Computed values

Ag₃InGa₂O₆ (space group C2/m) | r2SCAN+D4 | atomic volume 12.7 Å³ per atom
Mg₂PdIn (space group P4/mmm) | PET-OMat-S (machine-learned potential) | lowest ω_opt(Γ) (< 0 if imaginary) 55.57 cm^-1
Li₂Te (space group P4/nmm) | r²SCAN | atomic volume 21.5 Å³ per atom [measured: Li2Te (Fm-3m): volume 22.93 Å³/atom (diffraction)]
Tl₂ZnGeS₄ (space group I4̄2m) | LDA (remark: without LO-TO splitting) | highest optical phonon frequency at Γ 384 cm^-1
W₄SiC₂P (space group P6̄m2), in the unit cell of Nb₄SiC₂P | r²SCAN | mean nearest-neighbor separation 2.301 Å | mean W-site bond distance (CN = 3) 2.181 Å
orthorhombic VIr | PBEsol+DMFT | largest persistent d-electron local moment in the paramagnet 0.280 μB | largest unscreened (instantaneous) d-shell local moment 1.841 μB | mass enhancement m*/m 1.331
Ba₂V₂Se₂OF₂ (space group I4/mmm), uniaxial strain ε = -1.5% along [100] | HSE06 (remark: not the ground state) | largest on-site spin moment 2.386 μB | strain energy 1.727 meV per atom | uniaxial stress (tension positive) -1.924 GPa
Ga2O3 (space group Pbcn), +2% biaxial strain in the (100) plane | r²SCAN | εs 16.3 [measured: unstrained Ga2O3 (C2/m): static permittivity 10 (approximate)]
IrSn2 (space group Fm-3m) | r²SCAN | electronic density of states near the Fermi level (within about 0.4 eV) 0.431 states/eV per atom
Hf₃TiO₈ (space group C2/m), biaxial ε∥ = -0.8%, (001) plane | HSE06+BSE | binding energy E_bind of the lowest momentum-direct exciton 0.501 eV | n(589 nm) with excitonic effects 2.303
Ga4AsP3 (space group I-42m) | r²SCAN | atomic volume 20.8 Å³ per atom
AgAlSiSe₄ (space group I4̄), +2% strain along the [001] axis, no transverse cell relaxation | HISS | calculated band gap 3.32 eV